Calculated properties

Formula  Space group  experimental value  Method  Remark  Result
tetragonal Ba2SnO4(001)/orthorhombic BaZnF4(010) interface  -  -  r2SCAN+rVV10  -  ideal work of separation 0.772 J m-2; closest atomic contact across the interface 2.52 Å; interface dipole potential -1.10 eV
α-Ta(100)/cubic ZnS(100) interface, fit 2  -  -  r2SCAN+rVV10  this method failed a lab check: work of separation  ideal work of separation 3.05 J m-2
Ir2Os2MgY3  P4/mmm, no. 123  -  r²SCAN  -  volume per atom 19 A^3/atom
R-3 ScCl3(0001) on Fm-3m CaTe(100)  -  -  r2SCAN+rVV10  -  ideal work of separation 0.194 J m-2; closest atomic contact across the interface 3.77 Å; interface dipole potential -0.0464 eV
chalcopyrite AgInTe2(001)/cubic PbTe(100) interface  -  -  r2SCAN+rVV10  -  ideal work of separation 0.259 J m-2; closest atomic contact across the interface 3.31 Å; interface dipole potential 0.129 eV
zinc blende boron nitride  -  shear modulus 399 GPa (zincblende, single crystal, Brillouin scattering), Young's modulus 850 GPa (cubic, polycrystal, bulk, 100 nm indent depth, nanoindentation)  r²SCAN  -  shear modulus 403 GPa; modulus of elasticity 901 GPa
BeTe(110) contacted by Na  -  -  r²SCAN  -  interface energy per unit area -2.01 J m-2
Ca4PbTi3O12  P-1  -  an optimally tuned hybrid (PBE-based)  -  tuned fraction of short-range exact exchange 22.7 %; spatial spread of the Wannier orbital on which the hybrid functional is tuned 1.19 Å²